{"formula": "ordered Cd0.5Zn0.5S0.5Se0.5(100) slab", "sg": "Pmn21, No. 31", "case": "6.1 Å film", "xc": "HISS", "calculated smallest valence-to-conduction band gap at the same k-point [eV]": 3.444, "experiment": "Cd0.5Zn0.5S0.5Se0.5 (wurtzite, P63mc): band gap 2.45 eV (film, 300 K, optical transmission)"}
{"formula": "MgZn2P2(11-20) slab", "sg": "P-3m1, No. 164", "case": "7.8 Å film", "xc": "r2SCAN meta-GGA", "calculated smallest valence-to-conduction band gap at the same k-point [eV]": 1.406}
{"formula": "RhAl3S6", "sg": "R-3", "case": "(11-20) surface, 9.0 Å film", "xc": "HISS", "calculated smallest valence-to-conduction band gap at the same k-point [eV]": 1.987}
{"formula": "Ga2BN2P", "sg": "Imm2", "case": "(100) surface, 8.0 Å film", "xc": "DFT (PBEsol)", "calculated smallest valence-to-conduction band gap at the same k-point [eV]": 1.479}
{"formula": "SbSeCl", "sg": "P63mc, No. 186", "case": "isolated sheet, 1 layer", "xc": "GAM", "calculated smallest valence-to-conduction band gap at the same k-point [eV]": 1.856}
{"formula": "ordered Mg0.2Hg0.8S0.2Te0.8(100) slab", "sg": "I-4m2, No. 119", "case": "4.5 Å film", "xc": "HSE06 hybrid DFT", "calculated smallest valence-to-conduction band gap at the same k-point [eV]": 1.565}
{"formula": "In2Ga3N3As2(010) slab", "sg": "Cm, No. 8", "case": "5.4 Å film", "xc": "DFT (PBEsol)", "calculated smallest valence-to-conduction band gap at the same k-point [eV]": 0.817}
{"formula": "Sr2AgBi", "sg": "Fm-3m, No. 225", "xc": "r2SCAN meta-GGA", "remark": "doubtful: the gap is so narrow that the bands may be crossed or inverted", "calculated smallest valence-to-conduction band gap at the same k-point [eV]": 0.198}